First-principles data

Formula	Symmetry	Case	measured	Theory	Remark	Result
rhombohedral ordered InP<sub>0.2</sub>As<sub>0.8</sub>	R3m, no. 160	-	-	DFT-PBEsol	-	a 4.277 Å; unit-cell edge length c 52.31 Å; density ρ 5.439 g/cm3; mean nearest-neighbour distance 2.607 Å; min. As–1NN distance 2.625 Å; maximum first-shell As–neighbour separation r<sub>max</sub> 2.637 Å
GeTi3O8	Pmmm	-	-	MACE-MPA-0 (machine-learned potential)	-	ΔE<sub>f</sub> -2.83 eV/atom
Ni4SiGe3	Pmn21	+1.5% uniaxial strain along [001]	-	DFT (r2SCAN)	doubtful	energy relative to the unstrained structure 0.961 meV atom⁻¹
tetragonal In1 N4 Sc2 Y1	I-4m2, no. 119	-	-	r²SCAN+D3(BJ)	-	directionally averaged hole effective mass (harmonic mean) 0.426 m0
orthorhombic Co8 Ni1 Ta1 W2	Pmm2, no. 25	-	-	MACE-MPA-0 (machine-learned potential)	-	Voigt–Reuss–Hill shear modulus 137.3 GPa; Young's modulus (Voigt–Reuss–Hill average) 348.6 GPa; ν<sub>H</sub> 0.269; aggregate compressional wave velocity V<sub>P</sub> 5.874 km s⁻¹; polycrystalline transverse sound velocity 3.301 km s⁻¹; θ<sub>D</sub> from elastic constants 479.7 K
As1 Br1 W1	-	ultrathin sheet, biaxial in-plane strain ε = -1%	-	DFT (LDA)	-	density of electronic states g(E) within roughly 0.2 eV on either side of the Fermi level 0.222 states/eV per atom
trigonal Se2 Ta1 Te2 W1	P3m1, no. 156	pressure: 4 GPa	-	optB88-vdW	-	theoretical E<sub>g</sub> 0.00 eV
Ge3C2S2	P3	-	-	AM05	-	density of electronic states g(E) within roughly 0.4 eV on either side of the Fermi level 0.172 states/eV per atom
Zn2PI	P3m1	-	-	r²SCANh	-	theoretical E<sub>g</sub> (direct) 1.792 eV
Cu2ZnSnSe4	I-42m	-0.8% biaxial strain in the (001) plane	unstrained Cu2ZnSnSe4 (I-42m): volume 22.93 Å³/atom (diffraction)	PET-MAD-S 1.6 (machine-learned potential)	-	volume 23.0 Å3/atom
monoclinic ordered In<sub>0.8</sub>Al<sub>0.2</sub>As	Cm, no. 8	-	-	PET-OMAD-S (machine-learned potential)	-	bulk modulus 55 GPa
BiAsSTe2	R3m	-	-	DFT (LDA)	-	Voigt–Reuss–Hill shear modulus 25.52 GPa; Young's modulus (Voigt–Reuss–Hill average) 63.37 GPa; single-crystal elastic constant C11 100.2 GPa; single-crystal elastic constant C12 24.57 GPa; single-crystal elastic constant C13 25.89 GPa; single-crystal elastic constant C33 43.27 GPa
orthorhombic ordered Mg<sub>0.25</sub>Cd<sub>0.5</sub>Zn<sub>0.25</sub>Se	Amm2, no. 38	-	-	DFT (r2SCAN)	doubtful: it includes the strain energy of another functional's geometry	ΔE<sub>f</sub> -0.94 eV/atom
cubic C1 Ca3 Se1	Pm-3m, no. 221	using the Ca<sub>3</sub>CTe cell parameters	-	DFT-PBEsol	without LO-TO splitting	highest optical phonon frequency at Γ 362 1/cm
monoclinic ordered Ta<sub>0.4</sub>Nb<sub>0.6</sub>N	Cm, no. 8	(001)-plane biaxial strain: +2%	-	DFT-PBE	-	volume 11.3 Å3/atom
orthorhombic Cd3 S8 Sn5	Fmm2, no. 42	-	-	LAK	doubtful: it includes the strain energy of another functional's geometry	ΔE<sub>f</sub> -0.37 eV/atom